In experiments on Cr3C2 (Pnma), the bulk modulus is 319 GPa (polycrystal, ultrasonic interferometry). Within OFR2, trichromium dicarbide [Pnma] is found to have a bulk elastic modulus of 334 GPa.